Task: estimate the SevenNet-l3i5 (machine-learned potential) result for MgTa2O6 [P42/mnm, No. 136].
Answer: volume 11.8 Å³/atom
As measured, it has a volume of 11.38 Å³/atom (diffraction).

Task: estimate the PBE result for V2Se5 [I4/mmm].
Answer: volume 34.7 Å³/atom